Computed values

Within r2SCAN+rVV10, intermetallic GdAg2 (I4/mmm, tetragonal) is found to have a cell length a of 3.717 Å and a cell length c of 9.263 Å. In experiments on it, a = 3.726 Å (C11 type). MnSiO3 (P21/c) was studied in r2SCAN+D3 (remark: D3 may have made this false), where its calculated smallest direct band-gap energy Eg,dir equals 2.70 eV. Within r2SCAN0, AlB2-type manganese diboride (P6/mmm, hexagonal) is found to have an enthalpy of formation of -0.18 eV/atom. Experiment gives it a formation enthalpy of -94.2 kJ/mol (298 K). Within hybrid DFT (HSE06), H-phase Ti2CS is found to have a characteristic Debye temperature Θ of 795 K. In experiments on it, the Debye temperature is 765 K (hexagonal 211 MAX phase, ceramic, calorimetric, specific heat). δ-erbium sesquisulfide (P21/m, monoclinic) (on the r2SCAN structure) was studied in r2SCAN with independent particles and HSE06's gap, where absorption reaches 1 per μm (remark: 4f levels left out), where its calculated optical bandgap (Eg^opt) equals 3.08 eV. In the lab, Er2S3 (P21/m) shows a band gap of 2.58 eV (monoclinic, single crystal). rock-salt lanthanum antimonide was studied in PBE0, where its enthalpy of formation equals -1.56 eV/atom. In experiments on it, the formation enthalpy is -261.1 kJ/mol (300 K, direct-reaction isoperibol calorimetry). Within HSE06+D3, post-perovskite PtCaO3 is found to have a calculated smallest direct band-gap energy Eg,dir of 3.35 eV. rhombohedral potassium iodate (R3m, rhombohedral) was studied in HSEsol, where its ε(0) equals 10.2. In the lab, KIO3 (P1) shows a static permittivity of 16.85 (298 K, at 2 MHz).